Within r2SCAN, TaTiC (P3m1) is found to have a cell volume per atom of 13.4 Å³ per atom. TaTi2C3 (P-3m1) (on the lattice of ZrTi2C3) was studied in PBEsol, where its electrical resistivity at 300 K equals 20.1 micro-ohm cm. Within AM05+SOC, CsCl-type MgLa (ε_[001] = -1%, uniaxial) is found to have a density of electronic states g(E) within roughly 0.2 eV on either side of the Fermi level of 0.994 states/eV per atom and an average electron speed at the Fermi level of 3.670 10⁵ m/s. Measurements on K2S (Fm-3m) find a volume of 33.65 Å³/atom (diffraction). antifluorite potassium sulfide was studied in PBEsol, where its cell volume per atom equals 32.5 Å³ per atom. In the lab, unstrained LiAlO2 (P41212) shows a volume of 10.52 Å³/atom (diffraction). Within r2SCAN, α-lithium aluminate (R-3m) ((11-20) biaxial strain, ε = +0.8%) is found to have a cell volume per atom of 8.1 Å³ per atom. Within PBEsol, VW2MoC4 (Pmm2) is found to have a density of electronic states g(E) within roughly 0.2 eV on either side of the Fermi level of 0.407 states/eV per atom, a shear modulus (VRH average) of 233.2 GPa, an E_VRH of 577.6 GPa, a VRH Poisson's ratio of 0.238, a polycrystalline longitudinal sound velocity of 7.607 km/s and a polycrystalline transverse sound velocity of 4.460 km/s. When GaAl2N3 (alloy, P63mc) is measured, the band gap is 4.87 eV (film, optical transmittance and reflectance). GaAl2N3 (I4/mmm) ((100) biaxial strain, ε = -0.75%) was studied in PBE0@PBE, where its theoretical bandgap equals 4.77 eV. Within revPBE+D3(BJ), wurtzite BAs (P63mc) is found to have a hole conductivity effective mass (directional harmonic mean) of 0.300 m0. Within PBEsol, Al4PN3 (R3m) is found to have an enthalpy of formation of -1.03 eV per atom. NbRuPtIr (P4mm) was studied in LDA, where its density of electronic states g(E) within roughly 0.2 eV on either side of the Fermi level equals 0.733 states/eV per atom and its average electron speed at the Fermi level equals 4.071 10⁵ m/s. Within PET-OMAD-S (machine-learned potential), BGaAs2 (P-4m2) (remark: without LO-TO splitting) is found to have a maximum zone-center phonon frequency (no LO-TO splitting) of 595 cm⁻¹. AgCuIn (F-43m) was studied in r2SCAN, where its stiffness matrix element C44 equals 13.14 GPa, its orientationally averaged unscreened plasma frequency equals 8.818 eV, its orientationally averaged ρλ figure of merit equals 7.985 10⁻¹⁶ Ω m², its VRH Poisson's ratio equals 0.421, its polycrystalline longitudinal sound velocity equals 3.464 km/s and its polycrystalline transverse sound velocity equals 1.282 km/s. Zr2CN (P-3m1) was studied in PBEsol+SOC, where its density of electronic states g(E) within roughly 0.2 eV on either side of the Fermi level equals 0.340 states/eV per atom and its average electron speed at the Fermi level equals 4.856 10⁵ m/s. Within PBEsol, Y3MgTl2 (P-3m1) is found to have a polycrystalline longitudinal sound velocity of 3.651 km/s, a polycrystalline transverse sound velocity of 1.985 km/s and a Debye temperature derived from elastic moduli of 222.9 K. Within GFN1-xTB (tight binding), omega-phase titanium (pressurized to 6 GPa) is found to have a wavenumber of the lowest-lying optical phonon at the Brillouin zone centre (negative if imaginary) of -59.16 cm⁻¹. KMgBi (P4/nmm) was studied in PBE (remark: doubtful: it includes the strain energy of another functional's geometry), where its enthalpy of formation equals -0.48 eV per atom. Ta2RuCu (I4/mmm) was studied in r2SCAN, where its enthalpy of formation equals -0.09 eV per atom. Within AM05, NbTaN2 (P-3m1) is found to have a cell volume per atom of 10.6 Å³ per atom. TaNbGe (P3m1) was studied in PBEsol, where its cell volume per atom equals 17.7 Å³ per atom. TiCu (P3m1) was studied in r2SCAN, where its wavenumber of the lowest-lying optical phonon at the Brillouin zone centre (negative if imaginary) equals 83.17 cm⁻¹. tetragonal LaC2 (I4/mmm) was studied in r2SCAN, where its density of electronic states g(E) within roughly 0.2 eV on either side of the Fermi level equals 0.325 states/eV per atom, its average electron speed at the Fermi level equals 7.486 10⁵ m/s, its orientationally averaged unscreened plasma frequency equals 5.718 eV, its ωp (basal plane) equals 5.247 eV, its ħω_p,c equals 6.560 eV and its orientationally averaged ρλ figure of merit equals 12.74 10⁻¹⁶ Ω m². Within PBEsol, D022 vanadium trialuminide (ε_[110] = +3%, uniaxial) (remark: doubtful) is found to have a density of electronic states g(E) within roughly 0.2 eV on either side of the Fermi level of 0.214 states/eV per atom. As measured, CdTe (F-43m) has a hole mass of 0.63 m_e. sphalerite-type cadmium telluride was studied in PBE, where its hole conductivity effective mass (directional harmonic mean) equals 0.154 m0. Zr2N2S (P-3m1) (+2% biaxial strain in the (0001) plane) was studied in PBEsol on HSE06 bands + SOC, where its isotropic average of the electron mobility at T = 300 K equals 180.0 cm²/Vs, its electron mobility μn (avg. in strained plane, T = 300 K) equals 212.5 cm²/Vs, its electron mobility perpendicular to the strained plane at 300 K equals 114.9 cm²/Vs, its direction-averaged hole drift mobility at 300 K equals 177.6 cm²/Vs, its average μh in the strain plane at 300 K equals 164.2 cm²/Vs and its hole mobility perpendicular to the strained plane at 300 K equals 204.3 cm²/Vs.